First-principles data

r²SCAN gives the V-Cr-Mo compound V<sub>4</sub>CrMo<sub>5</sub> (Amm2, #38) an average distance between Mo and its 8 nearest neighbours of 2.640 angstrom.

r²SCAN predicts that Fe2CoGa (F-43m) has a ρ<sub>calc</sub> of 8.502 g/cm³, an average distance from each atom to its closest neighbor of 2.480 angstrom, an a-axis lattice constant of 5.726 angstrom and a mean distance between the gallium site and the 8 closest atoms of 2.480 angstrom.

PET-MAD-S 1.6 (machine-learned potential) gives HfZr<sub>2</sub>N<sub>2</sub> (hafnium zirconium nitride) (Immm, #71) an average volume per atom of 14.5 Å3/atom.

LC-ωPBE gives Ba<sub>2</sub>NaSbO (P4/mmm, #123) a calculated min. direct gap of 4.583 eV.

BEEF-vdW predicts that Fe<sub>2</sub>CoGe (iron cobalt germanide) (P4/mmm, #123) has a bulk modulus K of 178 GPa.

MACE-MPA-0 (machine-learned potential) predicts that L10 IrV (P4/mmm, #123) (+1% biaxial strain in the (100) plane, other dimensions held) (remark: without LO-TO splitting) has a top zone-centre optical mode of 197 1/cm.

r²SCAN predicts that Zn<sub>2</sub>Cd<sub>2</sub>S<sub>3</sub>Se (Cmm2, #35) (+3.6% uniaxial strain along [010]) has a maximum distance from Zn to its first-shell neighbors of 2.483 angstrom and a mean strain normal to the load axis of -1.190 %.

TPSS gives the Nb-Al compound Nb<sub>2</sub>Al (P6<sub>3</sub>/mmc, #194) an average volume per atom of 17.1 Å3/atom.

HSE06 predicts that Ba<sub>2</sub>SnPbO<sub>6</sub> (barium tin lead oxide) (C2/m, #12) (-1% uniaxial strain along [100]) has an average volume per atom of 14.7 Å3/atom.

r2SCAN0 gives BaSr<sub>2</sub>CaS<sub>4</sub> (barium strontium calcium sulfide) (P2/m, #10) a calculated bandgap of 4.22 eV.

rev-vdW-DF2 predicts that Ba<sub>6</sub>S<sub>5</sub>Te (C2/m, #12) (remark: without LO-TO splitting) has a top zone-centre optical mode of 218 1/cm.

evGW0@r2SCAN gives InAlSb<sub>2</sub> (indium aluminum antimonide) (P3m1, #156) (-1.5% biaxial strain in the (0001) plane) a calculated min. direct gap of 1.274 eV.

r²SCAN gives paramontroseite VO2 (Pnma) (+1.2% biaxial strain in the (010) plane) an electronic density of states near the Fermi level (within about 0.4 eV) of 0.419 states/eV per atom, a spin polarisation in the vicinity of the Fermi level of 99.95 %, a maximum local spin moment of 0.930 Bohr magnetons, an E<sub>strained</sub> − E<sub>unstrained</sub> of 1.731 meV atom⁻¹ and a direction-averaged in-plane stress σ<sub>ip</sub> (positive for tension) of 2.184 GPa.

r²SCAN predicts that BeZnSe<sub>2</sub> (beryllium zinc selenide) (Cm, #8) has an a-axis lattice constant of 12.65 angstrom, a lattice parameter b of 3.815 angstrom, a c-axis length of 6.661 angstrom, a ρ<sub>calc</sub> of 4.868 g/cm³, an average distance from each atom to its closest neighbor of 2.290 angstrom and a conventional unit cell angle β of 99.62 degrees.

PBEsol predicts that bcc potassium (+2% biaxial strain in the (001) plane, other dimensions held) has an electronic density of states near the Fermi level (within about 0.2 eV) of 0.753 states/eV per atom, a mean Fermi speed of 8.257 10⁵ m/s, an unscreened plasma energy averaged over polarisation directions of 4.163 eV, a basal-plane Drude plasma energy ħω_p of 4.165 eV, a Drude plasma energy ħω_p along the c axis of 4.159 eV and a direction-averaged resistivity scaling figure of merit (ρ<sub>0λ</sub>) of 22.36 10⁻¹⁶ Ω m². In experiments on unstrained K (Im-3m), the plasma energy is 3.94 eV (from optical plasma edge, core polarisation neglected) and the plasma energy is 3.9 eV. In experiments on unstrained K (bcc, Im-3m), the plasma energy is 3.72 eV (optical).

PBEsol gives LaTiN<sub>2</sub> (lanthanum titanium nitride) (P4/mmm, #123) (on the lattice of LaMoN2) an electronic density of states near the Fermi level (within about 0.2 eV) of 0.507 states/eV per atom, a mean Fermi speed of 2.742 10⁵ m/s, an unscreened plasma energy averaged over polarisation directions of 3.066 eV, a basal-plane Drude plasma energy ħω_p of 2.284 eV, a Drude plasma energy ħω_p along the c axis of 4.215 eV and a direction-averaged resistivity scaling figure of merit (ρ<sub>0λ</sub>) of 18.80 10⁻¹⁶ Ω m².

mBEEF predicts that K2CaSnO4 (P2/m) has a formation energy from the elements of -2.15 eV/atom.

r²SCAN gives NaAg<sub>2</sub>ScCl<sub>6</sub> (sodium silver scandium chloride) (R3, #146) an average volume per atom of 23.9 Å3/atom.

SG4 gives magnesium sulfate (I4<sub>1</sub>/amd, #141) an average volume per atom of 10.2 Å3/atom. As measured, MgSO4 (Pnma) has a volume of 11.39 Å³/atom (300 K, diffraction).

LDA predicts that La<sub>2</sub>SrSnO<sub>6</sub> (lanthanum strontium tin oxide) (R-3, #148) has an average volume per atom of 15.0 Å3/atom.

r²SCAN gives ZnSc<sub>2</sub>ZrN<sub>4</sub> (zinc scandium zirconium nitride) (I-4, #82) a lowest zone-centre optic mode frequency (negative when imaginary) of 164.2 1/cm.

r²SCAN gives SnCu<sub>2</sub>S<sub>2</sub>Se (Imm2, #44) a calculated bandgap of 0.00 eV.

r2SCAN+rVV10 gives CaMnSi2O6 (R-3) (remark: doubtful) an orientationally averaged effective hole mass (harmonic average) of 5.328 m_e.

HSE06 gives Ca<sub>4</sub>AsTe<sub>2</sub>Cl (I4/mmm, #139) a calculated bandgap of 2.35 eV.

r²SCAN predicts that Al<sub>3</sub>AsSb<sub>2</sub> (P3m1, #156) (-2.4% biaxial strain in the (0001) plane) (remark: without LO-TO splitting) has a top zone-centre optical mode of 371 1/cm.

HSE06 gives Ga8P7As (R3m) a calculated bandgap of 2.02 eV.

PBEsol gives Cu2Ga2Se3S (C2) (at 4 GPa) a lowest zone-centre optic mode frequency (negative when imaginary) of 58.46 1/cm.

HSE12s predicts that InGaPBi (P3m1, #156) has a lowest zone-centre optic mode frequency (negative when imaginary) of 41.33 1/cm.

PET-OMat-S+D3(BJ) (machine-learned potential) gives In3B2As5 (Imm2) a polycrystalline shear modulus in the Voigt-Reuss-Hill approximation of 37.17 GPa, a Hill-averaged Young's modulus of 95.43 GPa, a Poisson's ratio (Voigt–Reuss–Hill average) of 0.284, an empirically predicted hardness H<sub>V</sub> of 5.612 GPa, a v<sub>L</sub> (polycrystal) of 4.644 km s⁻¹ and a transverse wave speed c<sub>T</sub> in a polycrystalline solid of 2.551 km s⁻¹.

SevenNet-0 (machine-learned potential) predicts that the V-Ir-Ni compound VIrNi (P6<sub>3</sub>/mmc, #194) has a single-crystal elastic constant C44 of 36.21 GPa, a Poisson's ratio (Voigt–Reuss–Hill average) of 0.380, a v<sub>L</sub> (polycrystal) of 4.660 km s⁻¹, a transverse wave speed c<sub>T</sub> in a polycrystalline solid of 2.049 km s⁻¹ and a Debye temperature from elastic constants of 295.1 K.

HSE06 gives AlGaB<sub>2</sub>P<sub>4</sub> (Pm, #6) an average volume per atom of 15.9 Å3/atom.

PBEsol gives Li<sub>2</sub>InGaO<sub>4</sub> (lithium indium gallium oxide) (I-4, #82) (remark: without LO-TO splitting) a top zone-centre optical mode of 640 1/cm.